Calculated properties

Task: estimate the MACE-MPA-0 (machine-learned potential) result for AlGa₂InO₆ (space group R3, rhombohedral).
Answer: C44 72.32 GPa, νH 0.307, polycrystalline longitudinal sound velocity 7.014 km/s, S-wave velocity of the polycrystalline material 3.704 km/s and elastic Debye temperature θD 564.8 K

Q: What does PBE+D3(BJ) give for InSbSe2Te (space group R3m)?
A: The ΔHf is -0.28 eV per atom.

Q: What does PBEsol give for ScBN₂ (space group P3m1, trigonal) (pressure: 5 GPa)?
A: The atomic volume is 9.7 Å³/atom.

Q: What does PBE+SOC give for PbMgPAs (space group R3m, rhombohedral) (in the MgGePAs lattice)?
A: The DOS within ~0.2 eV of EF is 0.148 states/eV per atom.

Task: estimate the r2SCAN result for wurtzite LaN (space group P63mc).
Answer: theoretical density 5.793 g/cm3, average nearest-neighbor distance 2.445 Å, a-axis length 4.157 Å, cell parameter along the c axis 5.858 Å and mean distance d_avg of the 4 nearest atoms from the La site 2.449 Å
Experiment gives LaN (Fm-3m) a density of 6.73 g/cm³.

Task: estimate the r2SCAN result for AlRu₂Nb (space group Fm-3m, cubic).
Answer: bulk modulus B 249 GPa

Task: estimate the HSE06@PBE result for a sheet of SnS₂.
Answer: computed smallest direct gap 2.708 eV

Q: What does PBEsol give for Co₂RhTa (space group P4/mmm, tetragonal) (remark: without LO-TO splitting)?
A: The highest optical phonon frequency at Γ is 258 cm⁻¹.

Task: estimate the MACE-MPA-0 (machine-learned potential) result for Co4GeSn (space group P-6m2).
Answer: lowest zone-centre optic mode frequency (negative when imaginary) -89.07 cm⁻¹

Q: What does PBEsol give for Co₂CaO₄ (space group Pnma, orthorhombic)?
A: The electron band mass is 1.48 mₑ.

Q: What does revPBE give for chalcopyrite MgSiN2 (space group I-42d) (remark: doubtful: the differences between the cells may be largely numerical noise or rounding)?
A: The orientationally averaged effective hole mass (harmonic average) is 1.443 mₑ.

Q: What does PBE give for Cd5ZnS5Se (space group P3m1)?
A: The electron band mass is 0.11 mₑ.

Task: estimate the PBEsol result for ScN (space group P6₃/mmc, hexagonal) (initially P63/mmc).
Answer: ΔHf -1.85 eV per atom
In experiments on ScN (Fm-3m), the formation enthalpy is -75 kcal/mol (298 K).

Q: What does LDA give for VCoSe₄ (space group Cmmm, orthorhombic)?
A: The maximum first-shell Se–neighbour separation r_max is 2.401 Å.

Q: What does PW91 give for galena (PbS) (space group Fm-3m, cubic)?
A: The atomic volume is 27.0 Å³/atom.
When PbS (Fm-3m) is measured, the volume is 26.06 Å³/atom (250 K, diffraction).

Task: estimate the PBEsol result for Ni₂Co₂GeSi₃ (space group Pm, monoclinic) (+1% uniaxial strain parallel to [001]).
Answer: a-axis length 5.223 Å, unit-cell parameter b 3.131 Å, cell parameter along the c axis 5.845 Å, theoretical density 6.812 g/cm3, average nearest-neighbor distance 2.273 Å and smallest first-neighbour distance of silicon 2.240 Å

Task: estimate the PBEsol result for Ni₉FeMn₂ (space group Cmmm, orthorhombic).
Answer: a-axis length 4.948 Å, unit-cell parameter b 14.86 Å, cell parameter along the c axis 3.507 Å, theoretical density 8.941 g/cm3, average nearest-neighbor distance 2.460 Å and smallest first-neighbour distance of nickel 2.446 Å

Task: estimate the r2SCAN+rVV10 result for Cr₂OSeI₂ (space group Pmm2, orthorhombic).
Answer: atomic volume 24.4 Å³/atom

Q: What does r2SCAN+rVV10 give for SnCuPd₂ (space group Pmm2, orthorhombic)?
A: The DOS within ~0.2 eV of EF is 0.382 states/eV per atom.

Q: What does PET-OMAD-S (machine-learned potential) give for WSe₃ (space group P6/mmm, hexagonal)?
A: The atomic volume is 31.5 Å³/atom.

Task: estimate the LDA result for Al₃VO₆ (space group R3, rhombohedral) (under biaxial strain of +2% in the (0001) plane).
Answer: computed bandgap energy 0.00 eV

Q: What does PBE give for fluorite-type CoSi₂ (space group Fm-3m, cubic)?
A: The bulk modulus B is 179 GPa.
Measurements on CoSi2 (Fm-3m) find a bulk modulus of 158 GPa (298 K, 660 A film on Si(100), from fitted C11 and C12, Brillouin scattering).

Q: What does LDA give for a sheet of BiSbSeTe₂ (remark: doubtful)?
A: The EA is 4.85 eV.

Task: estimate the GW (G₀W₀@PBE) result for In₂GaP₂As (space group P3m1, trigonal).
Answer: computed smallest direct gap 1.254 eV

Q: What does SCAN give for zinc-blende InAs (space group F-43m) (-3% biaxial strain in the (001) plane)?
A: The lowest zone-centre optic mode frequency (negative when imaginary) is 217.1 cm⁻¹.

Q: What does PBE+D3(BJ) give for Zn₁₀SSe₈Te (space group Cm, monoclinic) (remark: doubtful)?
A: The orientationally averaged effective hole mass (harmonic average) is 0.285 mₑ.

Task: estimate the PBE+U result for Zn₇Co₂MgO₁₀ (space group P3m1, trigonal).
Answer: magnetization M 0.30 Bohr magnetons per atom

Task: estimate the GW (G₀W₀@LDA) result for WZ AlAs.
Answer: computed smallest direct gap 2.343 eV
In experiments on AlAs (zincblende, F-43m), the smallest direct gap is 3.14 eV (300 K, transmission).

Q: What does r2SCAN+D3(BJ) give for Mg₃H₄O₅ (space group P-3m1, trigonal) (+2% strain along the [1-100] axis, no transverse cell relaxation)?
A: The electron band mass is 0.45 mₑ.

Q: What does MACE-MPA-0 (machine-learned potential) give for Sn₂CdBaO₆ (space group R3, rhombohedral) (remark: without LO-TO splitting)?
A: The highest optical phonon frequency at Γ is 592 cm⁻¹.

Task: estimate the revPBE+D3(BJ) result for Si2N2O (space group Cmc21) (+0.5% biaxial strain in the (001) plane).
Answer: atomic volume 11.7 Å³/atom
Experiment gives unstrained Si2N2O (Cmc21) a volume of 11.81 Å³/atom (diffraction).

Q: What does rSCAN give for MoVTaO₈ (space group Cm, monoclinic) ((100) plane strained biaxially by -4.5%, remaining dimensions unchanged)?
A: The computed bandgap energy is 1.31 eV.